Simulation summary

With r2SCAN+rVV10, we obtain for GaTeI (space group Pnnm) a crystal density of 5.18 g/cm³, a ΔE vs. competing phases of -29 meV per atom and a cohesive energy of 2.81 eV/atom. In experiments on GaTeI (phase not stated), the density is 4.75 g/cm³. With r2SCAN's bands fitted to HSE06's (with spin-orbit coupling), we obtain for ZnAl$_2$As$_4$ (space group Pna2$_1$) (temperature: 300, bands: hse06, carriers: holes, doping: 19) a bandgap of the input band structure (HSE06 with SOC) of 1.87 eV. With r2SCAN+rVV10, from the optical spectrum, we obtain for CdI2-type rhodium ditelluride a plasma frequency of the conduction electrons of 5.32 eV. Calculations on Tl$_5$Se$_4$ (space group P-3m1) with r2SCAN meta-GGA yield a crystal density of 8.48 g/cm³, a ΔE vs. competing phases of 35 meV per atom, a cohesive energy of 2.65 eV/atom and a density of states at the Fermi energy of 0.31 per eV per atom. Calculations on LiZr$_2$Pb (space group Fm-3m) with r2SCAN meta-GGA yield a formation enthalpy of -0.06 eV/atom. With r2SCAN meta-GGA, we obtain for NbP$_2$ (niobium diphosphide) (space group C2/m) an average volume per atom of 16.1 Å³/atom. Calculations on KPb$_3$SbTe$_5$ (space group C2/m) with r2SCAN+rVV10 yield a calculated energy band gap of 0.79 eV. With r2SCAN meta-GGA, we obtain for RbHg(CO$_3$)F (space group P-6) a crystal density of 5.41 g/cm³, a ΔE vs. competing phases of -56 meV per atom and a cohesive energy of 4.21 eV/atom. With r2SCAN meta-GGA, we obtain for NaNiCu$_3$As$_2$ (space group R3m) a magnetic moment of 0.00 μ_B/atom. Calculations on BaHCl (barium hydride chloride) (space group P4/nmm) with r2SCAN meta-GGA yield a crystal density of 4.12 g/cm³, a ΔE vs. competing phases of -42 meV per atom and a cohesive energy of 3.75 eV/atom. Experiment gives it a density of 4.15 g/cm³ (PbFCl type). With r2SCAN meta-GGA, we obtain for PtSe (space group P4/mbm) an average volume per atom of 20.6 Å³/atom. With r2SCAN meta-GGA, we obtain for β-Ca2SiO4 (space group P21/c) a magnetic moment of 0.00 μ_B/atom. With r2SCAN meta-GGA, we obtain for La$_3$Ru (space group Pnma) a magnetic moment of 0.00 μ_B/atom. Calculations on BiSCl (space group Pnma) with r2SCAN meta-GGA yield an average volume per atom of 27.1 Å³/atom. As measured, it has a volume of 25.79 Å³/atom (diffraction). Calculations on ErScO3 (space group P63cm) (temperature: 300) with Boltzmann equation in r2SCAN yield a mean phonon thermal conductivity at 300 K calculated with the r2SCAN functional of 10.4 W/m-K, a lowest principal lattice thermal conductivity at 300 K from the phonon Boltzmann equation with r2SCAN force constants of 9.45 W/m-K, a ratio of κ$_L$ in the most conductive direction to that in the least conductive at 300 K (Boltzmann transport, r²SCAN) of 1.15, a mode-averaged phonon linewidth normalized by frequency at 300 K with the r2SCAN meta-GGA of 1.8 % and an off-diagonal fraction κ$_{OD}$/κ$_L$ at 300 K (BTE, r2SCAN) of 7 %. With GGA-PBE, we obtain for HfZrN (space group R3m) a crystal density of 9.79 g/cm³, a ΔE vs. competing phases of 67 meV per atom, a cohesive energy of 7.11 eV/atom and a density of states at the Fermi energy of 0.77 per eV per atom. Calculations on AgBiTeI2 (space group P3m1) with vdW-DF3-opt2 yield an average volume per atom of 36.8 Å³/atom. With r2SCAN meta-GGA, we obtain for PdAu$_4$ (space group I4/m) a crystal density of 17.52 g/cm³, a ΔE vs. competing phases of 0 meV per atom, a cohesive energy of 3.60 eV/atom and a density of states at the Fermi energy of 0.29 per eV per atom. With r2SCAN+rVV10 with independent particles and HSE06's gap, where absorption reaches 1 per μm, we obtain for Li$_{11}$Si$_6$As$_5$Te$_{22}$ (space group C2) (gap: HSE06, wavelength: 589, thickness: 30) (remark: by direct transitions alone, 0.17 eV above the indirect gap) a photon energy at which the absorption coefficient reaches 1 μm⁻¹ of 1.74 eV. With r2SCAN meta-GGA, we obtain for ScTiNi$_2$Si$_2$ (space group P2$_1$/m) a total solar absorptance of a smooth, flat surface of 46 %, a quasi-static Q$_{LSPR}$ (−ε$_1$/ε$_2$) at 633 nm of 0.00, a reflectivity R(λ = 633 nm) of 53 %, a T$_{vis}$ (daylight, 10 nm thick film) of 24 %, a ΔR between polarizations at 633 nm of 12 points and an avg. imaginary dielectric constant from band-to-band transitions (800–2500 nm) of 32.4. With r2SCAN+rVV10, we obtain for IrTe$_2$ (iridium ditelluride) (space group P-3m1) a crystal density of 10.17 g/cm³, a ΔE vs. competing phases of 37 meV per atom, a cohesive energy of 4.51 eV/atom and a density of states at the Fermi energy of 0.57 per eV per atom. When it is measured, the density is 10.3 g/cm³ (X-ray density). Calculations on PtZrSe$_4$ (space group P-3m1) with r2SCAN+rVV10 yield a formation enthalpy of -0.99 eV/atom. With r2SCAN meta-GGA, we obtain for MgSc6S8 (space group R3m) a magnetic moment of 0.00 μ_B/atom. With HSE06 hybrid DFT, we obtain for SrMgH$_2$F$_2$ (space group Cmc2$_1$) a calculated smallest valence-to-conduction band separation at the same k-point of 4.89 eV.